DFT results

HSE06 run on palladium diphosphide (PdP2) (C2/c) finished: V/N = 16.7 Å3/atom
PBEsol run on zinc-blende ZnSe finished: V/N = 22.3 Å3/atom; vs experimental value: volume 22.55 Å³/atom (diffraction)
r2SCAN+D3(BJ) run on SnCaK2O4 (P2/m) finished: V/N = 14.7 Å3/atom
MACE-MPA-0 (machine-learned potential) run on Au3Pt (P-6m2) finished: V/N = 17.5 Å3/atom
HSE06 run on Al3Ru2Cd (P4/mmm) finished: V/N = 15.0 Å3/atom
LDA run on InZnAu (F-43m) finished: V/N = 19.8 Å3/atom
PET-OMat-S (machine-learned potential) run on hcp Au (P63/mmc) finished: V/N = 18.0 Å3/atom; vs experimental value: volume 17.77 Å³/atom (diffraction)
SevenNet-l3i5 (machine-learned potential) run on GaInMgO4 (R3m), (0001) biaxial strain, ε = -3% finished: V/N = 11.7 Å3/atom
rigid-ion Morse (force field) run on Mg2SiO4 (P-3m1) finished: V/N = 10.8 Å3/atom; vs experimental value: Mg2SiO4 (Pnma): volume 10.34 Å³/atom (diffraction)
HISS run on HfNa2K2Te4 (C222) finished: V/N = 43.3 Å3/atom
HSE06 run on Heusler AlPd2Zr (Fm-3m), (001) biaxial strain, ε = +3% finished: V/N = 16.8 Å3/atom
PBEsol run on hcp elemental magnesium (P6_3/mmc), -1.2% uniaxial strain parallel to [11-20] finished: V/N = 22.4 Å3/atom; vs experimental value: unstrained Mg (P63/mmc): volume 23.79 Å³/atom (diffraction)